| Crystal | Space group | System | Method | Theoretical band-gap energy [eV] | experimental value |
|---|---|---|---|---|---|
| AgHgAsS$_3$ | Cc, monoclinic | - | HSE06@PBE | 2.00 | band gap 1.9 eV (powder) |
| SiSn | R3m | - | rSCAN | 0.68 | - |
| ordered HfS$_{0.5}$SeTe$_{0.5}$ | P3m1, trigonal | (0001) biaxial strain, ε$_∥$ = +2.4%, ε$_⊥$ = 0 | PBE+D3(BJ) | 0.00 | - |
| W7Mo | P-4m2 | -3% uniaxial strain along [110] | TPSS | 0.00 | - |
| W$_2$MoSi$_6$ | C222, orthorhombic | ε$_{biax}$ = -0.5% in the (001) plane | PBE0 | 1.04 | - |
| Y6ScInN8 | P2/m | - | HSE06 | 1.46 | - |
| La$_2$YLuO$_6$ | P3m1, trigonal | ε$_{biax}$ = -2% in the (0001) plane | r²SCAN | 3.77 | - |
| ordered In$_{0.5}$Ga$_{0.5}$As | P3m1, trigonal | ε$_{biax}$ = -0.5% in the (0001) plane | revTPSS | 0.00 | unstrained In0.5Ga0.5As (alloy, F-43m): band gap 0.75 eV |